{"compound": "TiB12C2", "space_group": "R-3m, No. 166", "method": "PET-OMAD-S (machine-learned potential)", "remark": "without LO-TO splitting", "ω_max(Γ) [cm⁻¹]": 1083}
{"compound": "CaMgPt6O8", "space_group": "Pm-3", "method": "PBE", "atomic volume [Å^3/atom]": 12.3}
{"compound": "HfTiO4", "space_group": "Pmn21, No. 31", "system": "at 10 GPa", "method": "PET-OMat-S (machine-learned potential)", "atomic volume [Å^3/atom]": 11.2}
{"compound": "YCr4Ni3O12", "space_group": "Im-3, No. 204", "method": "r2SCAN", "computed lowest unoccupied minus highest occupied band energy on the Brillouin-zone sampling grid (can exceed the band gap, 0 if smaller than 0.1 eV) [eV]": 0.00}
{"compound": "TiNiGe", "space_group": "Pnma, No. 62", "method": "PBE", "a [Å]": 6.250, "lattice constant b [Å]": 3.751, "lattice constant c [Å]": 7.158, "expt.": "a = 6.244, b = 3.747, c = 7.147 Å (powder, experimental cell quoted from ICSD 53862, on the paper's own axes)"}
{"compound": "Au2CuSn3", "space_group": "Cm, No. 8", "system": "-3% biaxial strain in the (010) plane", "method": "PET-OMat-S (machine-learned potential)", "strain-induced change in total energy [meV/atom]": 13.91, "average in-plane normal stress (+ tensile, − compressive) [GPa]": -3.306}
{"compound": "WS2", "space_group": "P63/mmc, No. 194", "system": "+1.5% uniaxial strain along [1-100]", "method": "PBE+D3(BJ)", "static dielectric constant ε0": 11.7}
{"compound": "TiCrN2", "space_group": "P3m1, No. 156", "system": "+1.5% uniaxial strain along [0001], other dimensions held", "method": "PBE", "average nearest-neighbor distance [Å]": 1.959, "minimum distance from Ti to its nearest neighbors [Å]": 1.984, "maximum first-shell bond length around titanium [Å]": 1.988}
{"compound": "Ga4SeS3", "space_group": "P3m1, No. 156", "system": "-1.2% uniaxial strain along [1-100]", "method": "HSE06@PBE", "computed band gap [eV]": 2.07}
{"compound": "MoReSn2S8", "space_group": "Pmm2, No. 25", "system": "+1% uniaxial strain along [001]", "method": "PBE", "density of states within about 0.4 eV of the Fermi energy [states/eV per atom]": 0.339}
{"compound": "Ni2InBi", "space_group": "Pmm2, No. 25", "system": "at 4 GPa", "method": "optB88-vdW", "computed band gap [eV]": 0.00}
{"compound": "high quartz (SiO2)", "system": "-1.6% biaxial strain in the (0001) plane", "method": "BKS (force field)", "atomic volume [Å^3/atom]": 13.6, "expt.": "unstrained SiO2 (P6222): volume = 13.23 Å³/atom (diffraction)"}